First-principles data

Q: What does DFT-PBEsol give for LuTe in P-6m2?
A: The V/N is 26.6 Å3/atom.
Experiment gives LuTe (Fm-3m) a volume of 26.48 Å³/atom (diffraction).

Q: What does DFT-PBE give for La2WMoN6 in Pmm2?
A: The V/N is 13.9 Å3/atom.

Q: What does revPBE give for ordered Zn0.25Cd0.75O in Pm-3m?
A: The V/N is 13.2 Å3/atom.

Q: What does DFT-PBEsol give for SrCaHf2O6 in P4/mmm?
A: The V/N is 13.8 Å3/atom.

Q: What does PBE+D3(BJ) give for InVN2Cl2 in Cm (-2% isotropic strain within the (100) plane)?
A: The V/N is 18.3 Å3/atom.

Task: estimate the DFT-r2SCAN result for hafnium niobium carbide (Hf5NbC6) in C2/m (-1% isotropic strain within the (001) plane).
Answer: V/N 12.0 Å3/atom

Q: What does GFN1-xTB (tight binding) give for PbSi4C5 in P3m1?
A: The V/N is 12.3 Å3/atom.

Q: What does MACE-MPA-0 (machine-learned potential) give for scandium aluminate in Cm?
A: The V/N is 11.4 Å3/atom.
As measured, ScAlO3 (Pnma) has a volume of 9.30 Å³/atom (293 K, diffraction).

Q: What does DFT-PBE give for ZnNb2Se6 in P42/mnm (at 4 GPa)?
A: The V/N is 22.7 Å3/atom.

Task: estimate the PBE+D3 result for ordered AlAs0.5Sb0.5 in P3m1 (uniaxial strain ε = +2% along [1-100]).
Answer: V/N 27.0 Å3/atom

Task: estimate the MACE-MPA-0 (machine-learned potential) result for calcium scandium niobium oxide (Ca2ScNbO6) in P4/mmm (4.5 GPa).
Answer: V/N 12.9 Å3/atom

Task: estimate the PBE+U result for scandium nickel oxide (ScNiO3) in Pnma.
Answer: V/N 11.4 Å3/atom

Task: estimate the PET-OMat-S (machine-learned potential) result for Mn3PtN in R-3m (+1% biaxial strain in the (10-10) plane).
Answer: V/N 12.7 Å3/atom
Experimentally, unstrained Mn3PtN (Pm-3m) has a volume of 12.53 Å³/atom (diffraction).

Task: estimate the vdW-DF2 result for ZrSeS in P3m1.
Answer: V/N 27.2 Å3/atom

Q: What does DFT-PBE give for WC-type molybdenum mononitride?
A: The V/N is 10.1 Å3/atom.
In experiments on MoN (P63mc), the volume is 10.01 Å³/atom (diffraction).

Q: What does DFT-PBEsol give for yttrium scandium gallium nitride (YScGaN3) in I4mm?
A: The V/N is 12.0 Å3/atom.

Q: What does MACE-MPA-0 (machine-learned potential) give for Ba2ZrTiO6 in Fm-3m?
A: The V/N is 14.2 Å3/atom.

Q: What does rigid-ion Morse (force field) give for Ba3GeO5 in I4/mcm (+1.5% isotropic strain within the (001) plane)?
A: The V/N is 17.9 Å3/atom.

Q: What does DFT-PBE give for gold nickel selenide (AuNiSe2) in Amm2 (4.5 GPa)?
A: The V/N is 20.5 Å3/atom.

Q: What does PET-OMat-S (machine-learned potential) give for gold gallium selenide (AuGaSe2) in P3m1 (3 GPa)?
A: The V/N is 25.1 Å3/atom.

Q: What does PET-OMAD-S (machine-learned potential) give for Nb3Ta3Al2 in R32?
A: The V/N is 17.1 Å3/atom.

Task: estimate the DFT (LDA) result for Bi5SbSe3Te3 in P3m1.
Answer: V/N 30.2 Å3/atom

Q: What does MACE-MPA-0 (machine-learned potential) give for LuTiTeO6 in P312?
A: The V/N is 12.7 Å3/atom.

Q: What does MACE-MPA-0 (machine-learned potential) give for Cr2MoO9 in Cmmm (at 5 GPa)?
A: The V/N is 13.7 Å3/atom.

Q: What does rigid-ion Morse (force field) give for tetragonal germanium dioxide (-3% isotropic strain within the (001) plane)?
A: The V/N is 9.0 Å3/atom.
Measurements on unstrained GeO2 (P42/mnm) find a volume of 9.20 Å³/atom (diffraction).

Q: What does DFT-PBE give for h-ScN in P63/mmc?
A: The V/N is 13.6 Å3/atom.
In the lab, ScN (Fm-3m) shows a volume of 10.94 Å³/atom (diffraction).

Q: What does DFT-PBE give for titanium molybdenum nitride (TiMo3N4) in P-6m2 (+1% isotropic strain within the (11-20) plane)?
A: The V/N is 10.2 Å3/atom.

Task: estimate the SevenNet-0 (machine-learned potential) result for In2GeSiO7 in Cm (-1.6% isotropic strain within the (100) plane).
Answer: V/N 12.7 Å3/atom

Task: estimate the rev-vdW-DF2 result for bromine trifluoride in Cmc21 (uniaxial strain ε = +2% along [001]).
Answer: V/N 15.7 Å3/atom
Experimentally, unstrained BrF3 (Cmc21) has a volume of 16.07 Å³/atom (diffraction).

Q: What does DFT (LDA) give for In3As2P in P3m1?
A: The V/N is 26.5 Å3/atom.

Task: estimate the DFT-PBE result for FePd in Pm-3m (remark: not the ground state).
Answer: V/N 14.2 Å3/atom

Task: estimate the DFT (LDA) result for CoNiSi4 in R-3m.
Answer: V/N 12.3 Å3/atom